- LiSbS in P21/m, (010) surface, 15.2 Å film: r²SCAN calculated band gap 0.0 eV
- Ta2Ti3C5 in Immm, (010) surface, 8.7 Å film: r²SCAN+D3(BJ)-ATM calculated band gap 0.0 eV
- WMoS₂Se₂ in P2/m, ultrathin sheet, 3-layer: HISS+SOC calculated band gap 1.6 eV [measured: WMoS2Se2 (alloy, P63/mmc): optical gap = 1.74 eV (nanostructure, UV-Vis absorbance)]
- Mg₃TiRh₄(101̄0) slab in R3̄m, 6.3 Å thick film: HSE calculated band gap 0.0 eV
- AlSiTe in R3̄m, ultrathin sheet, 2-layer: r²SCAN+rVV10 calculated band gap 1.4 eV
- CdZn₄S₂Se₃(112̄0) slab in R3m, 6.0 Å thick film: HSE calculated band gap 2.9 eV
- Ge8Se3STe4, sheet: HSE12 calculated band gap 1.0 eV
- Ti₃Ru₂(101) slab in P4/mmm, 11.9 Å thick film: LDA calculated band gap 0.0 eV
- Zr₃Se₄, slab cut parallel to the (001) plane, approx. thickness 12 Å, S instead of the outermost Se: LDA calculated band gap 0.0 eV
- Sc₃Ru₂Pt in P4/mmm: HSE calculated band gap 0.0 eV
- Y₃Co₂Sn₃(010) slab in C2/m, 6.5 Å thick film: HSE12s calculated band gap 0.0 eV
- Y₂HfO₅(001) slab in Cmcm, 16.1 Å thick film: LDA calculated band gap 3.1 eV
- BeZn3S4 in P-43m: DD-RSH-CAM calculated band gap 4.6 eV
- ullmannite-type IrSbSe(001) slab, 9.3 Å thick film: HSE12 calculated band gap 0.9 eV
- Cu4Sb4SeS3Te4 in Pm: HSEsol calculated band gap 0.8 eV
- Pt₃Te₈ in R3̄: r²SCAN+SOC calculated band gap 0.0 eV
- W₂MoCrN₄ in P6̄m2: r²SCAN+rVV10 calculated band gap 0.0 eV
- In₂AlAs₃(110) slab in Cmc2₁, 8.2 Å thick film: HSE calculated band gap 2.0 eV
- NbWMo2 in Immm, (100) surface, 6.3 Å film: optB88-vdW calculated band gap 0.0 eV
- MgHgSe₂ in Pna2₁: LDA calculated band gap 0.7 eV
- tellurium in P3₁21: HSE calculated band gap 0.8 eV [measured: band gap = 0.33 eV (298 K)]
- ZrTi₃N₄ in Pmmm: LDA calculated band gap 0.0 eV
- Co₅Ge₃ in P6₃/mcm: HSE calculated band gap 0.0 eV
- IrPtGe₂(010) slab in P2₁/m, 3.7 Å thick film: HSE calculated band gap 0.0 eV
- Sr₂PdAg(010) slab in P2₁/m, 4.6 Å thick film: HSE calculated band gap 0.0 eV
- Li₂CaI₄ in C2/m: HSE calculated band gap 5.1 eV
- cesium tetrafluoroantimonate(III) in C2, (100) surface, 7.5 Å thick film: LDA calculated band gap 4.1 eV
- orthorhombic bismuth metasilicate in Cmc2₁: HSE calculated band gap 4.0 eV
- NbRh₂Al in P4/mmm: HSE calculated band gap 0.0 eV
- RbLiGeF₆ in P312: HSE calculated band gap 8.7 eV
- CoAl₆ in P1̄: BLYP calculated band gap 0.0 eV
- BiAlO₃, slab cut parallel to the (100) plane, thickness ≈ 8 Å, indices referred to the ordered cell, Y substituted for the outermost Bi: HSEsol calculated band gap 3.8 eV